Q: What does PBEsol give for AuInI$_2$ (space group C2/m, #12) (under uniaxial strain of -0.5% in the [100] direction)?
A: The mean atomic volume is 37.6 Å^3/atom.

Task: estimate the MACE-MPA-0 (machine-learned potential) result for CuInAg (space group P21/m).
Answer: mean atomic volume 17.5 Å^3/atom

Task: estimate the SevenNet-0 (machine-learned potential) result for hcp Au (space group P63/mmc) (+1% uniaxial strain along [11-20]).
Answer: mean atomic volume 18.2 Å^3/atom
Measurements on unstrained Au (P63/mmc) find a volume of 17.77 Å³/atom (diffraction).

Q: What does PET-OMat-S (machine-learned potential) give for NiSr$_2$O$_3$ (space group Immm, #71)?
A: The mean atomic volume is 14.7 Å^3/atom.

Task: estimate the r²SCAN result for ordered Mg$_{0.25}$Cd$_{0.5}$Hg$_{0.25}$Se (space group I$\bar{4}$2m, #121).
Answer: mean atomic volume 28.3 Å^3/atom

Task: estimate the r2SCAN+SOC result for In2Al2N3As (space group Pm).
Answer: mean atomic volume 15.3 Å^3/atom

Q: What does HSE06 give for Ga$_2$CuAuTe$_2$Se$_2$ (space group C2, #5)?
A: The mean atomic volume is 25.9 Å^3/atom.

Q: What does r²SCAN give for CdAgCuSiSe$_2$Te$_2$ (space group P1, #1)?
A: The mean atomic volume is 26.7 Å^3/atom.